{"formula": "NaNO2", "sg": "Imm2", "case": "under uniaxial strain of +1.6% in the [001] direction, other dimensions fixed", "xc": "HSE06@PBE", "calculated smallest direct gap [eV]": 4.562, "measured": "unstrained NaNO2 (Imm2): optical gap 3.14 eV (single crystal, 298 K, approximate, optical absorption edge)"}
{"formula": "HfO2", "sg": "Pa-3", "xc": "PET-MAD-S 1.6+D3(BJ) (machine-learned potential)", "longitudinal speed of sound in a polycrystal [km/s]": 6.263, "transverse speed of sound in a polycrystal [km/s]": 3.269, "elastic Debye temperature [K]": 484.3, "measured": "HfO2 (P21/c): Debye temperature 484 K (polycrystal, from elastic constants, from sonic-resonance elastic moduli)"}
{"formula": "CsSnI2Br", "sg": "P4/mmm", "case": "+2.4% biaxial strain in the (001) plane", "xc": "DFT (LDA)", "mean in-plane stress, positive in tension [GPa]": 1.191}
{"formula": "Co2N3", "sg": "P-3m1", "xc": "PET-OMat-S (machine-learned potential)", "volume [Å³ per atom]": 8.7}